Calculated properties

Crystal	Space group	Case	Method	Remark	Result	experimental value
Ca2ScTaO6	P4/mmm, no. 123	-	GGA-PBEsol	-	calculated band gap 1.93 eV	-
lanthanum dititanate	C2/m, no. 12	-	TASK	-	calculated smallest direct gap 5.012 eV	La2Ti2O7 (monoclinic perovskite, P21): band gap = 3.8 eV
IrCoAl2	P4/mmm, no. 123	under biaxial strain of +2% in the (001) plane	LDA	-	calculated band gap 0.00 eV	-
Ir3Fe	Cmcm	-1% biaxial strain in the (001) plane	N12	-	density of states within about 0.4 eV of the Fermi level 1.163 states/eV per atom; largest spin moment on one atom 2.091 μB	-
scandium orthoniobate	Cmmm, no. 65	-	r²SCAN	without LO-TO splitting	top optical phonon 804 cm⁻¹	-
CoMn3	P4/nmm, no. 129	-	GGA-PBEsol	doubtful	volume 10.3 Å³ per atom	-
Pb2Si2CGe3	Cmm2	-	r²SCAN	-	lattice constant a 7.050 Å; lattice constant b 8.210 Å; lattice constant c 6.324 Å; density 6.356 g/cm³; mean distance to the nearest neighbour 2.225 Å	-
Hf2Ti2Mn3Ir	Pmmm, no. 47	under biaxial strain of -0.8% in the (100) plane	GGA-PBEsol	-	density of states within about 0.2 eV of the Fermi level 0.799 states/eV per atom; spin polarisation near the Fermi level -37.01 %; largest spin moment on one atom 0.547 μB; energy relative to the unstrained cell 2.068 meV/atom; mean in-plane stress, positive in tension -2.921 GPa	-
USn3	P4/mmm, no. 123	-	HSE	-	calculated band gap 0.00 eV	USn3 (Pm-3m): band gap = 0 eV (a metal, no gap)
Rb5RhSeO2	P4/mmm, no. 123	-	DD-r2SCANH	-	largest spin moment on one atom 1.531 μB	-
TlZn2I5	C2, no. 5	-	GGA-PBEsol	doubtful	mean electron mass 0.64 electron masses	-
In4NPSb2	P3m1, no. 156	-	PET-MAD-S 1.6 (machine-learned potential)	-	shear modulus (Hill average) 20.30 GPa; Young's modulus (Hill average) 54.43 GPa; elastic constant C11 77.48 GPa; elastic constant C12 44.11 GPa; elastic constant C13 40.27 GPa; elastic constant C33 113.0 GPa	-
Rh3ReAs4	Pm, no. 6	-	GGA-PBEsol	-	bulk modulus 187 GPa	-
Mg2HgZn2S5	I-4m2, no. 119	-	r²SCAN	-	mean electron mass 0.24 electron masses	-
TaMo3Se7Te	P3m1, no. 156	-	OFR2	-	density of states within about 0.4 eV of the Fermi level 0.257 states/eV per atom	-
YPd4Cu2Si	R-3m, no. 166	under biaxial strain of +1.5% in the (0001) plane	PET-OMat-S (machine-learned potential)	-	volume 15.7 Å³ per atom	-